First-principles data

r2SCAN+rVV10 run on AuSe in I4/m finished: volume per atom = 23.6 Å³/atom; vs observed: AuSe (C2/m): volume = 23.11 Å³/atom (diffraction)
r2SCAN+U+rVV10 shifted to the HSE06 gap run on MoOCl3 in P2_1/c finished: refractive index at 589 nm for light polarized along b = 2.11, index of refraction at 589 nm for light polarized 31° from the c-axis = 2.16, refractive index n at 29° from [100] (λ = 589 nm) = 2.27
r2SCAN run on PdNdAs in P6_3/mmc finished: ħω_p (intraband, unscreened) = 2.00 eV, minimum principal-axis bare plasma energy ħω_p,min = 1.27 eV, energy of the lowest-lying plasmon = 13.67 eV, solar absorptivity of the opaque material = 53 %, luminous transmittance of a 10 nm thick film = 28 %, width of the photon-energy range with hyperbolic dispersion = 0.00 eV
r2SCAN run on Ni3RuIr3 in P63/m finished: DOS at the Fermi level = 1.18 per eV per atom
r2SCAN run on Pd5Mg3 in Pbam finished: palladium 4d density of states at the Fermi energy per eV per palladium atom = 0.16
r2SCAN+rVV10 run on OsCs2OCl5 in I4mm finished: shortest Os–O distance = 1.80 angstrom, shortest Os–Cl distance = 2.34 angstrom, shortest Cs–Cl distance = 3.47 angstrom
r2SCAN run on SnPtSm in P-62m finished: absorptive part of the interband relative permittivity at 0.5 eV = 10, absorptive part of the interband relative permittivity at 0.75 eV = 11, absorptive part of the interband relative permittivity at 1 eV = 16, absorptive part of the interband relative permittivity at 1.25 eV = 26, absorptive part of the interband relative permittivity at 1.5 eV = 27, absorptive part of the interband relative permittivity at 2 eV = 20
r2SCAN run on Al2Pd8Mn in Immm finished: magnetic moment per atom = 0.42 μ_B/atom
r2SCAN run on GaAu2AgCa in I-4m2 finished: E_form = -0.47 eV/atom
r2SCAN+U shifted to the HSE06 gap run on Tl3UCl7 in P1 finished: index of refraction at 589 nm for light polarized 37° from the c-axis = 1.91, refractive index n at 36° from [100] (λ = 589 nm) = 1.92, index of refraction at 589 nm along a principal axis tilted 41° from b = 1.95
r2SCAN run on Ni6Y2B in R-3m finished: average interband contribution to Im(ε) in the 800–2500 nm range = 37
r2SCAN+rVV10 run on PuAgH2Cl8 in P-1 finished: N_v at 300 K = 6.6e+20 per cm³, energy separation to the next valence band of the same spin = 0.00 eV, E_VBM − E_VBM(opposite spin) = 0.03 eV
r2SCAN run on Bi3O14P3 in C2 finished: electron DOS mass m_de = 15 mₑ, N_c at 300 K = 1.5e+21 per cm³, ΔE to next CB (same spin) = 0.14 eV, energy separation to the opposite-spin conduction band minimum = 1.79 eV, density of states effective mass of holes = 16 mₑ, N_v at 300 K = 1.6e+21 per cm³
r2SCAN run on Nb3MgBi6O18 in P1 finished: calculated energy gap = 0.28 eV
r2SCAN run on La2RhCuAu in P21/m finished: absorptive part of the interband relative permittivity at 0.5 eV = 72, absorptive part of the interband relative permittivity at 0.75 eV = 51, absorptive part of the interband relative permittivity at 1 eV = 35, absorptive part of the interband relative permittivity at 1.25 eV = 24, absorptive part of the interband relative permittivity at 1.5 eV = 20, absorptive part of the interband relative permittivity at 2 eV = 20
r2SCAN run on Mg2Hf3Zn2 in Cmmm finished: volume per atom = 20.2 Å³/atom
r2SCAN run on AgPtCaSr in F-43m finished: DOS at the Fermi level = 0.56 per eV per atom
r2SCAN run on Ba2CaSn2 in C2/m finished: shear elastic modulus = 17.4 GPa, Young's modulus = 43.1 GPa, Poisson's ratio = 0.24, mass per unit volume = 4.65 g/cc, bulk modulus = 25.8 GPa, universal anisotropy index A^U = 0.93
r2SCAN run on BiPbO2Br in Cmcm finished: c-axis hole effective mass = 0.91 mₑ, m_h* along a = 1.4 mₑ, m_h* (∥ b) = 3.4 mₑ
r2SCAN+rVV10 run on Ca2P in I4/mmm finished: electron population outside the atomic regions per formula unit = 0.39
r2SCAN run on SnPd4Y in Pbam finished: density of states at the Fermi energy including spin-orbit interaction = 0.48 per eV per atom
r2SCAN+rVV10 run on C14H11N3O2 in P-1 finished: 2p orbital population per C atom (occupied states) = 2.8, occupied C 2p band centre relative to the VBM = -4.76 eV, 1s orbital population per H atom (occupied states) = 0.7, occupied H 1s band centre relative to the VBM = -5.44 eV, 2p orbital population per O atom (occupied states) = 4.3, occupied O 2p band centre relative to the VBM = -4.01 eV
r2SCAN+rVV10 run on C8H14CuN4O8 in P2_1/c finished: calculated minimum direct energy gap = 1.71 eV
HSE06 run on Ba2RuO5(OH) in Cm finished: calculated minimum direct energy gap = 1.41 eV